First-principles data

r2SCAN+U+rVV10 predicts that CoVO4 (space group C2/m) has a formation energy of -1.8 eV/atom.
r2SCAN+rVV10 predicts that tetragonal Cs2CuInCl6 (space group I4/mmm, no. 139) has a formation energy of -1.7 eV/atom.
r2SCAN+rVV10 predicts that tetragonal UNS (space group P4/nmm, no. 129) has a formation energy of -1.8 eV/atom.
DFT-PBE gives cubic ScBe2 (space group Fd-3m, no. 227) a formation energy of -0.1 eV/atom.
r2SCAN+D4 predicts that triclinic Te7SCl2 (space group P1, no. 1) has a formation energy of -0.1 eV/atom.
r2SCAN+U gives cubic double perovskite Sr2NiMoO6 a formation energy of -2.5 eV/atom. Measurements on Sr2NiMoO6 (I4/m) find a formation enthalpy of -2418 kJ/mol (powder, 298.15 K, drop solution calorimetry).
DFT (r2SCAN) gives rhombohedral Eu3(PO4)2 (space group R-3m, no. 166) a formation energy of -3.1 eV/atom.
r2SCAN+rVV10 gives monoclinic CaAlOsO5 (space group C2/c, no. 15) a formation energy of -2.4 eV/atom.